Experimentally, HgIn2S4 (Fd-3m) has a = 10.83 Å (spinel). When HgIn2S4 (space group Fd-3m) is calculated with HSE, the lattice parameter a is 10.926 angstrom.

We ran r²SCAN+D4 on Cs2PdSe8 (space group I41/acd) and found that its lattice parameter a is 15.103 angstrom and its cell parameter along the c axis is 12.963 angstrom.

Experiment gives Li2In2SiSe6 (Cc) a = 12.621, b = 7.379, c = 12.58 Å (single crystal, 296 K, single-crystal diffraction, on the paper's own axes). When Li₂In₂SiSe₆ (space group Cc, no. 9) is calculated with optB88-vdW, the lattice parameter a is 12.781 angstrom, the lattice constant b is 7.397 angstrom, the cell parameter along the c axis is 12.743 angstrom and the ∠(a, c) is 110.12 °.

When TlAsSe₂ (space group P2₁/c, no. 14) is calculated with PBE+D3, the lattice parameter a is 6.213 angstrom, the lattice constant b is 23.563 angstrom, the cell parameter along the c axis is 12.356 angstrom and the ∠(a, c) is 108.39 °.